Simulation summary

We ran LDA on a 2D sheet of Sb$_2$Ge$_3$O$_9$ (uniaxial strain of +1% in the sheet plane, transverse to the shortest primitive vector) and found that its energy relative to the unstrained cell is 0.198 meV/atom and its uniaxial stress, positive in tension is 0.173 N/m.
When GeSe2 in P-3m1 is calculated with PBE+D2, the density of states within about 0.2 eV of the Fermi level is 0.286 states/eV per atom and the mean Fermi velocity is 3.322 10⁵ m/s.
We ran PBE0@PBE on orthorhombic Zr$_2$GeSiO$_8$ in Cmmm, orthorhombic and found that its theoretical band gap is 3.94 eV.
We ran BLYP on monoclinic ScIn$_3$Al$_2$N$_6$ in Cm, monoclinic and found that its mean electron mass is 0.22 m_e.
We ran PBEsol on YSc3Ni4Sb4 in P-43m (at 12 GPa) and found that its hole mass (harmonic mean over directions) is 0.355 m_e.
When Hg3SiTe in Pmmm is calculated with LDA (remark: doubtful), the density of states within about 0.2 eV of the Fermi level is 0.282 states/eV per atom.
We ran r²SCAN on tetragonal PbGe$_4$S$_5$ in I4/mmm, tetragonal and found that its theoretical smallest direct gap is 0.391 eV.
We ran r²SCAN on tetragonal WVGe$_2$Si$_2$ in P4mm, tetragonal and found that its volume is 13.9 Å³/atom.
When monoclinic Si$_5$GeN$_8$ in Pm, monoclinic (-0.8% (100) biaxial strain) is calculated with GFN1-xTB (tight binding), the volume is 11.5 Å³/atom.
We ran PBEsol on rhombohedral Ge$_3$SiO$_8$ in R$\bar{3}$, rhombohedral (+2.4% (0001) biaxial strain) (remark: doubtful) and found that its theoretical band gap is 1.11 eV.
We ran PBE on tetragonal CuNi$_2$AgAl$_4$ in P4/mmm, tetragonal and found that its density of states within about 0.2 eV of the Fermi level is 0.226 states/eV per atom.
When tetragonal PbSiGe$_2$ in P$\bar{4}$m2, tetragonal is calculated with LAK, the density of states within about 0.2 eV of the Fermi level is 0.052 states/eV per atom.
We ran LDA on In5GaAs6 in P-4m2 (at 1 GPa) and found that its volume is 26.0 Å³/atom.
We ran PBEsol on spinel Y$_2$CdS$_4$ (+1% (001) biaxial strain) and found that its hole mass (harmonic mean over directions) is 0.551 m_e, its energy relative to the unstrained cell is 1.108 meV/atom and its mean in-plane stress, positive in tension is 0.722 GPa.
When ThCr2Si2-type BaCo2As2 in I4/mmm is calculated with PBE, the volume is 20.0 Å³/atom.
When rhombohedral Sb in R-3m (-1.5% uniaxial strain along [1-100]) is calculated with PBE, the lowest optical phonon at the zone centre (negative if imaginary) is 100.5 cm⁻¹.
We ran SevenNet-l3i5 (machine-learned potential) on orthorhombic GeSi$_5$ in Cmc2$_1$, orthorhombic and found that its volume is 22.6 Å³/atom.
We ran PBEsol on orthorhombic Hf$_2$ZrTiO$_8$ in Amm2, orthorhombic and found that its volume is 10.6 Å³/atom.
When Ir4CoCu4Al7 in Cmm2 (-2.25% biaxial strain in the (100) plane) is calculated with PBE, the density of states within about 0.4 eV of the Fermi level is 0.416 states/eV per atom, the spin polarisation near the Fermi level is -37.90 % and the largest spin moment on one atom is 1.565 μB.
When orthorhombic Lu$_2$CoZn$_4$Pb$_4$ in Pmm2, orthorhombic is calculated with SevenNet-l3i5 (machine-learned potential), the shear modulus (Hill average) is 17.43 GPa and the Young's modulus (Hill average) is 47.67 GPa.
When trigonal CrNiSe$_2$ in P$\bar{3}$m1, trigonal (-0.8% strain applied along the [1$\bar{1}$00] axis) is calculated with PBE, the theoretical band gap is 0.00 eV.
We ran PBEsol on β-Bi$_2$Pd (-2.4% (001) biaxial strain) and found that its theoretical band gap is 0.00 eV. In experiments on unstrained Bi2Pd (I4/mmm), the band gap is 0 eV (a metal, no gap).
When trigonal Zn$_2$SSe in P3m1, trigonal (ordered P3m1 structure with 25% unlike-atom pairs) is calculated with PBEsol, the energy relative to the P3m1 order with 38% unlike pairs is -0.135 meV/atom.
We ran MACE-MPA-0 (machine-learned potential) on monoclinic Fe$_3$Co$_3$AsP$_2$ in Pm, monoclinic and found that its volume is 11.3 Å³/atom.
When a sheet of Mg2SnBr6 (-0.8% biaxial strain in its plane) is calculated with PBEsol, the mean distance to the nearest neighbour is 2.699 Å, the height between the outermost atoms is 3.325 Å, the shortest distance from Sn to its first shell of neighbours is 2.946 Å and the longest distance from Sn to its first shell of neighbours is 2.951 Å.
We ran LDA on CsCl-type ruthenium aluminide (-3% strain applied along the [001] axis) (remark: without LO-TO splitting) and found that its top optical phonon is 333 cm-1.
When tetragonal Sc$_2$CdS$_4$ in I$\bar{4}$2d, tetragonal is calculated with PET-OMAD-S (machine-learned potential) (remark: without LO-TO splitting), the top optical phonon is 336 cm-1.
When rhombohedral BaCaF$_2$Cl$_2$ in R3m, rhombohedral is calculated with SevenNet-l3i5 (machine-learned potential), the elastic constant C44 is 10.84 GPa.
We ran revTPSS on orthorhombic SnSiO$_4$ in Cmmm, orthorhombic (+2.4% (010) biaxial strain) and found that its energy relative to the unstrained cell is 22.85 meV/atom and its mean in-plane stress, positive in tension is 15.47 GPa.
We ran HSE06 on tetragonal In$_2$GaAs$_3$ in I$\bar{4}$m2, tetragonal (-1.6% (001) biaxial strain) and found that its theoretical smallest direct gap is 0.392 eV.
We ran GW (G₀W₀@PBE) on rhombohedral indium(III) phosphide in R$\bar{3}$m, rhombohedral and found that its theoretical smallest direct gap is 0.946 eV. Experimentally, InP (sphalerite, F-43m) has a band gap of 1.35 eV (at Γ).
When hexagonal tungsten mononitride in P6$_3$/mmc, hexagonal is calculated with PBE, the transverse speed of sound in a polycrystal is 2.604 km/s and the elastic Debye temperature is 402.5 K.